First-principles data

ZrTiSi₂ in No. 26, uniaxial [001] strain of +1% by PET-OMAD-S (machine-learned potential) → energy relative to the unstrained cell 0.798 meV/atom, uniaxial stress, positive in tension 1.534 GPa
LiCd₇ in No. 187 by r2SCAN meta-GGA → theoretical band gap 0.0 eV
LiNbTeO₆ in No. 146 by DFT (PBE) → formation energy -1.8 eV per atom
InSbAl₂As₄ in No. 6 by PET-MAD-S 1.6 (machine-learned potential) → lowest optical phonon at the zone centre (negative if imaginary) 53.42 cm⁻¹
MoReSTe3 in P3m1 by r2SCAN+rVV10 → density of states within about 0.2 eV of the Fermi level 0.457 states/eV per atom
SnGeSi₂O₈ in No. 156 by DFT (PBEsol) → volume 21 Å³ per atom
HfTiCN in P4/mmm by PW91 → density of states within about 0.2 eV of the Fermi level 0.295 states/eV per atom, mean Fermi velocity 6.670 10⁵ m/s
HgS in No. 186, +1.5% (0001) biaxial strain by DFT (PBEsol) (remark: without LO-TO splitting) → highest zone-center phonon 278 cm⁻¹; vs measured: unstrained HgS (P3121): highest zone-centre phonon = 342 cm⁻¹ (Raman and infrared spectroscopy)
CrMoC₂ in No. 166 by PET-OMat-S (machine-learned potential) (remark: without LO-TO splitting) → highest zone-center phonon 668 cm⁻¹
BaSrHfSnO₆ in No. 47 by DFT (PBE) → formation energy -2.7 eV per atom
PbZnTe₂ in No. 160 by PET-OMAD-S (machine-learned potential) → lowest optical phonon at the zone centre (negative if imaginary) 20.59 cm⁻¹
CdZn₂SeTe₂ in No. 156 by DFT (PBE) → formation energy -0.5 eV per atom
Hg₃SeTe₂ in No. 164 by DFT (PBEsol) → formation energy -0.1 eV per atom
GaAl₃N₄ in No. 8, ordered Cm structure with 46% unlike-atom pairs by DFT (PBEsol) → energy relative to the Pm order -0.653 meV/atom
Re2MoO9 in P4/mmm by DFT (PBE) → density of states within about 0.4 eV of the Fermi level 0.190 states/eV per atom
Sc₂InAlN₄ in No. 8, at p = 10 GPa by DFT (PBE) → lowest optical phonon at the zone centre (negative if imaginary) 156.4 cm⁻¹, mean electronic relative permittivity 8.525